Calculated properties

Formula & Space group & Method & Atomic volume [Å³ per atom] & expt. \\
\hline
CuEr₂BaO₅ & Pnma & PBEsol & 13 & volume 13.53 Å³/atom (diffraction) \\
TlAsS₂ & P2₁/c & PBE & 29 & volume 25.76 Å³/atom (diffraction) \\